Be3Al2Si6O18 (P6/mcc): calculated and measured properties

C11
- calculated, r2SCAN+D3: 315 GPa
- calculated, vdW-DF-cx: 288 GPa
- calculated, r2SCAN: 313 GPa
- calculated, PBE: 285 GPa
- calculated, HSEsol: 318 GPa
- calculated, B3LYP: 308 GPa
- calculated, PBE0: 313 GPa
- calculated, LAK: 320 GPa
- calculated, RPBE: 275 GPa
- calculated, PBEsol: 291 GPa
- calculated, HSE06+D3: 318 GPa
- calculated, rVV10: 286 GPa
- calculated, HSE06: 313 GPa
- calculated, LDA: 305 GPa
- experiment: 308.5 GPa (hexagonal, single crystal, 298 K)
- experiment: 280 GPa (beryl, single crystal, 298 K)
- experiment: 297.1 GPa (beryl)

Volume
- calculated, BEEF-vdW: 11.99 Å³/atom
- calculated, r2SCAN: 11.68 Å³/atom
- calculated, PBE: 11.99 Å³/atom
- calculated, PBEsol, at 300 K with vibrations, on the crystal relaxed again in that: 11.86 Å³/atom
- calculated, r2SCAN, at 300 K with vibrations: 11.76 Å³/atom
- calculated, HSE06: 11.66 Å³/atom
- calculated, vdW-DF3-opt2: 11.86 Å³/atom
- calculated, r2SCAN0: 11.49 Å³/atom
- calculated, revPBE: 12.17 Å³/atom
- calculated, B3LYP: 11.8 Å³/atom
- calculated, LDA: 11.49 Å³/atom
- calculated, PBEsol: 11.78 Å³/atom
- calculated, PBE0: 11.66 Å³/atom
- calculated, rVV10: 12.03 Å³/atom
- experiment: 11.63 Å³/atom (diffraction)
- experiment: 11.64 Å³/atom (diffraction)

Formation energy
- calculated, B3LYP: -3.117 eV/atom
- calculated, vdW-DF-cx: -2.903 eV/atom
- calculated, LDA: -3.178 eV/atom
- calculated, r2SCAN: -3.075 eV/atom
- calculated, revTPSS: -2.87 eV/atom
- calculated, PBE: -2.814 eV/atom
- calculated, rev-vdW-DF2: -2.951 eV/atom
- calculated, r2SCAN0: -3.15 eV/atom
- calculated, PBEsol: -2.896 eV/atom
- calculated, BEEF-vdW: -2.826 eV/atom
- calculated, HSE06: -2.963 eV/atom
- calculated, SCAN: -3.106 eV/atom
- calculated, HSE06+D3: -2.976 eV/atom
- calculated, PBE0: -2.969 eV/atom
- experiment: -9007 kJ/mol, or -3.2188 eV/atom (formation enthalpy, beryl, 298 K)

Lattice thermal conductivity at 300 K
- calculated, Boltzmann equation in r2SCAN: 16.47 W/(m K)
- calculated, r2SCAN: 16 W/(m K)
- experiment: 8.4 W/(m K) (thermal conductivity, beryl, 273 K, natural mineral)
- experiment: 6.4 W/(m K) (thermal conductivity, beryl)

Poisson's ratio
- calculated, r2SCAN+rVV10: 0.316
- calculated, HSEsol: 0.319
- calculated, rVV10: 0.314
- calculated, PBEsol: 0.319
- calculated, LDA: 0.323
- calculated, vdW-DF2: 0.306
- calculated, HSE06+D3: 0.318
- calculated, HSE06: 0.315
- calculated, PBE0: 0.315
- calculated, PBE: 0.313
- calculated, BEEF-vdW: 0.311
- calculated, revTPSS: 0.316
- calculated, AM05: 0.317
- calculated, r2SCAN: 0.313
- experiment: 0.306 (beryl, single crystal, 298 K, sample of density 2.724 g/cm3, Hill average from single-crystal elastic constants, ultrasonic pulse)
- experiment: 0.309 (beryl, single crystal, 298 K, sample of density 2.698 g/cm3, Hill average from single-crystal elastic constants, ultrasonic pulse)

C33
- calculated, PBEsol: 272 GPa
- calculated, MS2: 288 GPa
- calculated, r2SCAN0: 305 GPa
- calculated, vdW-DF-cx: 266 GPa
- calculated, revPBE: 257 GPa
- calculated, RPBE: 256 GPa
- calculated, BLYP: 261 GPa
- calculated, PBE: 264 GPa
- calculated, r2SCAN+rVV10: 290 GPa
- calculated, LDA: 285 GPa
- calculated, HSEsol: 296 GPa
- calculated, r2SCAN: 289 GPa
- calculated, HSE06: 290 GPa
- calculated, PBE0: 290 GPa
- experiment: 283.4 GPa (hexagonal, single crystal, 298 K)
- experiment: 265 GPa (beryl, single crystal, 298 K, sea green beryl)
- experiment: 280 GPa (beryl)
- experiment: 277.6 GPa (beryl, single crystal, 298 K)

Density
- calculated, r2SCAN: 2.63 g/cm³
- calculated, PBEsol: 2.61 g/cm³
- experiment: 2.68 g/cm³ (beryl, single crystal, golden variety)
- experiment: 2.7 g/cm³ (beryl, 298 K)
- experiment: 2.71 g/cm³ (beryl, emerald)
- experiment: 2.64 g/cm³ (hexagonal)

Transverse speed of sound
- calculated, r2SCAN: 5.48 km/s
- experiment: 5.417 km/s (beryl, single crystal, 298 K, sample of density 2.698 g/cm3, Hill average from single-crystal elastic constants, ultrasonic pulse)
- experiment: 5.377 km/s (beryl, single crystal, 298 K, sample of density 2.724 g/cm3, Hill average from single-crystal elastic constants, ultrasonic pulse)

C12
- calculated, r2SCAN: 132 GPa
- calculated, LDA: 135 GPa
- calculated, vdW-DF2: 115 GPa
- calculated, SCAN: 134 GPa
- calculated, PBEsol: 127 GPa
- calculated, HSE06+D3: 137 GPa
- calculated, HSEsol: 138 GPa
- calculated, HSE06: 133 GPa
- calculated, vdW-DF3-opt2: 126 GPa
- calculated, r2SCAN+rVV10: 134 GPa
- calculated, PBE: 121 GPa
- calculated, PBE0: 134 GPa
- calculated, r2SCAN0: 140 GPa
- calculated, revPBE: 115 GPa
- experiment: 123.8 GPa (beryl, single crystal, 298 K)
- experiment: 128.9 GPa (hexagonal, single crystal, 298 K)

Static dielectric constant
- calculated, PBE0: 5.26
- calculated, r2SCAN+rVV10: 5.24
- calculated, B3LYP: 5.35
- calculated, r2SCAN+D4: 5.24
- calculated, PBEsol: 5.52
- calculated, RPBE: 5.72
- calculated, revPBE+D3: 5.52
- calculated, HSE06: 5.25
- calculated, r2SCAN0: 5.07
- calculated, PBE: 5.62
- calculated, r2SCAN: 5.26
- calculated, r2SCANh: 5.18
- calculated, r2SCAN+D3: 5.23
- calculated, LDA: 5.41
- experiment: 6.75 (beryl)
- experiment: 6.31 (beryl, at about 100 Hz, electrostatic force method)